DFT results

compound  symmetry  method  remark  average volume per atom [Å³ per atom]  measured
CrIr6Pd  P4/mmm  r²SCAN  -  14.1  -
ScSbSe3  P21/m  LDA  -  24.6  -
Al2Ge2O7  C2/c  LDA  -  11.1  volume = 11.39 Å³/atom (diffraction)
Ti3CoPd2  P4/mmm  GGA-PBEsol  -  14.2  -
Ni3Cu  Imm2  EAM (force field)  -  11.3  -
Pb2TaRuO6  R-3  r²SCAN  -  12.8  -
Sr2CdBiSb  Cmc21  GGA-PBEsol  -  33.2  -
Au3Ag3In2  Pmmm  GGA-PBEsol  -  17.8  -
beta-RbCrCl3  -  GGA-PBEsol  not the ground state  25.8  -
B4AlSb3As2  Imm2  PET-MAD-S 1.6 (machine-learned potential)  -  18.0  -
SnSeO5  C2/c  r²SCAN  -  14.4  -
Cd4Hg6Se4TeS5  Pm  PET-OMat-S (machine-learned potential)  -  29.1  -
Cu2Sn3Pb  Pn-3m  PET-OMat-S (machine-learned potential)  -  23.5  -
TaNb3Ti2C6  C2/m  r²SCAN  -  10.9  -
InGa2Sb3  C2221  MACE-MPA-0 (machine-learned potential)  -  25.4  -
Y4NiPd3As4  Pm  r²SCAN  -  18.8  -